1. Pb$_4$Sn$_2$Se$_5$Te (space group #156), at p = 2 GPa: DFT-r2SCAN V/N 28.5 Å³/atom
2. UCoGa$_5$ (space group #123), uniaxially strained by +3% along [001]: DFT-r2SCAN V/N 17.0 Å³/atom [experiment: unstrained UCoGa5 (P4/mmm): volume 17.24 Å³/atom (diffraction)]